DFT results

Within GGA-PBEsol, K5NaO2Po (space group P4/mmm) is found to have a Hill-averaged shear modulus G_H of 8.39 GPa, an aggregate Young's modulus Y (VRH) of 22.07 GPa, an elastic stiffness coefficient c11 of 36.20 GPa, an elastic stiffness coefficient c12 of 8.68 GPa and an elastic stiffness coefficient c13 of 15.11 GPa.

Y2Zn4Al3Ga (space group C222) was studied in r²SCAN, where its average distance from Al to its 4 nearest neighbors equals 2.554 angstrom.

MgB2C2 (space group Pnnm) (at 10 GPa) was studied in DSH, where its computed E_gap equals 2.05 eV.

Li4TiSnN4 (space group C2/m) was studied in MACE-MPA-0 (machine-learned potential), where its Hill-averaged shear modulus G_H equals 78.82 GPa, its aggregate Young's modulus Y (VRH) equals 191.8 GPa, its ω_max(Γ) of the simulation cell equals 562.0 1/cm, its Hill-averaged Poisson ratio equals 0.217, its aggregate compressional wave velocity V_P equals 7.147 km s⁻¹ and its speed of sound (shear waves, polycrystal) equals 4.296 km s⁻¹.

Within GGA-PBEsol, La2CdCuSi2 (space group P-6m2) is found to have a density of states within about 0.2 eV of the Fermi energy of 0.823 states/eV per atom, a Hill-averaged shear modulus G_H of 39.17 GPa, an aggregate Young's modulus Y (VRH) of 100.8 GPa, an elastic stiffness coefficient c11 of 157.6 GPa, an elastic stiffness coefficient c12 of 56.56 GPa and an elastic stiffness coefficient c13 of 59.57 GPa.

As measured, Fe2AlB2 (Cmmm) has a net moment of 0.48 μB/atom (at 2 K, by magnetometry, on a single crystal). Within r²SCAN+SOC, Fe2AlB2 MAB phase is found to have a magnetization M of 0.60 Bohr magnetons per atom.

ZrSi2C3 (space group Pmm2) was studied in HSE, where its E_form equals -0.05 eV/atom.

Within optB88-vdW, LuAuGe (space group P63mc) (+1% uniaxial strain along [1-100]) is found to have a density of states within about 0.2 eV of the Fermi energy of 0.182 states/eV per atom.